DFT results

Compound  Space group  experiment  Theory  Result
Au<sub>2</sub>BaTe<sub>2</sub>  Pnma  -  HSE06  calculated least direct gap 0.85 eV
Cs<sub>3</sub>NbSe<sub>4</sub>  I-43m  -  HSE06  calculated least direct gap 2.84 eV; density 3.98 g/cm³
Au<sub>2</sub>PbS<sub>2</sub>  P4<sub>1</sub>2<sub>1</sub>2  -  HSE06  calculated least direct gap 2.18 eV
Ag<sub>2</sub>STeTl<sub>2</sub>  P2<sub>1</sub>/m  -  HSE06  calculated least direct gap 1.24 eV
Cl<sub>3</sub>I<sub>3</sub>Lu<sub>2</sub>  R32  -  HSE06  calculated least direct gap 4.43 eV
Li2MgZnAs2  I-42d  -  HSE06  calculated least direct gap 1.77 eV
MgInBr3  Pnma  -  HSE06  calculated least direct gap 2.88 eV
HfMgS<sub>3</sub>  Fddd  -  r²SCAN  calculated least direct gap 1.39 eV
KNaMnI4  I-4  -  r²SCAN  calculated least direct gap 3.71 eV
AgNbO<sub>3</sub>  I4/mcm  AgNbO3 (Pbcm): band gap = 2.8 eV (polycrystal, UV-vis absorption)  r²SCAN  calculated least direct gap 1.61 eV
AgLiO<sub>2</sub>  C2/m  -  HSE06  calculated least direct gap 2.50 eV
AsCsMn  P4/nmm  -  r²SCAN  calculated least direct gap 1.19 eV
KAgC2O5  P-1  -  r²SCANh  calculated least direct gap 4.00 eV; density 3.57 g/cm³; energy above competing phases 48 meV/atom
Br<sub>6</sub>LaNa<sub>3</sub>  R-3  -  HSE06  calculated least direct gap 5.83 eV
AgBr<sub>3</sub>Cs  I4/mmm  -  HSEsol  calculated least direct gap 0.32 eV; density 4.97 g/cm³; energy above competing phases -5 meV/atom
CoCs<sub>2</sub>F<sub>6</sub>V  Pmma  -  r²SCAN  calculated least direct gap 0.19 eV
NaSr2BrO6  C2/m  -  r²SCAN  calculated least direct gap 1.89 eV
CuHgSBr  Pmma  -  HSE06  calculated least direct gap 1.98 eV
As<sub>2</sub>CsKPd  Cmcm  -  HSE06  calculated least direct gap 1.71 eV
I<sub>2</sub>OPb<sub>2</sub>  Ibam  -  HSE06  calculated least direct gap 2.98 eV
Cl<sub>5</sub>KPdTl<sub>2</sub>  P4/mmm  -  HSE06  calculated least direct gap 2.20 eV; density 4.50 g/cm³
GeLi<sub>4</sub>O<sub>4</sub>  P-42<sub>1</sub>c  -  HSE06  calculated least direct gap 5.90 eV
Hg<sub>3</sub>I<sub>2</sub>Te<sub>2</sub>  C2  Hg3I2Te2 (C2/c): band gap = 1.93 eV  HSE06  calculated least direct gap 2.43 eV
BiO<sub>3</sub>Tl  R-3  -  HSE06  calculated least direct gap 2.18 eV